Computed values

Crystal	Space group	Case	Method	Remark	Result	measured
Al5P2As2Sb	C2	on the lattice of Ga5P2As2Sb	M11	-	theoretical electronic band gap 5.85 eV	-
C12H4I4O2S4	P-1	at 8 GPa	optPBE-vdW	-	atomic volume 13.5 A^3/atom	C12H4I4O2S4 (P-1) at ambient pressure: volume = 17.76 Å³/atom (300 K, diffraction)
K5H4Cl	R-3m	-	r2SCAN	-	median optical transition energy 8.122 eV	-
GaHgIr2	Pm-3m, no. 221	-	PET-OMAD-S (machine-learned potential)	-	bulk modulus 207 GPa	-
β′-Cu4Ti	-	-	EAM (force field)	-	elastic constant C11 111.7 GPa; elastic constant C12 55.50 GPa; elastic constant C13 55.61 GPa; elastic constant C33 75.62 GPa; elastic constant C44 40.83 GPa	-
diyttrium trisulfide	Fddd, no. 70	(001) biaxial strain, ε = +1%	r2SCAN	-	hole effective mass (harmonic mean over directions) 0.635 mₑ; strain energy 1.578 meV atom⁻¹; ⟨σ∥⟩ (tension positive) 1.020 GPa	-
BaLaO2Br	I4mm, no. 107	-	PBEsol+D3	doubtful: it includes the strain energy of another functional's geometry	E_f -2.99 eV/atom	-
C14H10N4O4	P-1, no. 2	at 2 gigapascals	DD-r²SCANH	-	theoretical Eg^dir 6.096 eV	-
In5N2PAs2	Imm2, no. 44	-	r2SCAN	-	E_f -0.14 eV/atom	-
Pt3Ti2	Cmcm, no. 63	+2.4% [001] uniaxial strain, lateral dimensions fixed	r2SCAN	-	average nearest-neighbour interatomic distance 2.642 angstrom; d_min(Pt–first shell) 2.620 angstrom; distance from platinum to the furthest atom in its first coordination sphere 3.154 angstrom	-
MgCdHg2Se4	I-42m	-	HSE12s	-	theoretical Eg^dir 1.207 eV	-
Al2SeS	R3m, no. 160	-	LDA	-	hole effective mass (harmonic mean over directions) 0.460 mₑ	-
In12Cr	Im-3, no. 204	-	SevenNet-l3i5 (machine-learned potential)	not the ground state	atomic volume 25.5 A^3/atom	-
GaAuLaCa	P4/nmm, no. 129	-	PBEsol	-	atomic volume 24.3 A^3/atom	-
WSe3O12	C2, no. 5	uniaxial strain ∥ [001]: -1%	N12	-	theoretical electronic band gap 0.27 eV	-
C20H20AsF6O4S12	P-1, no. 2	at 2 gigapascals	r²SCAN+D3(BJ)	without LO-TO splitting	ω_max(Γ) 3187 cm-1	-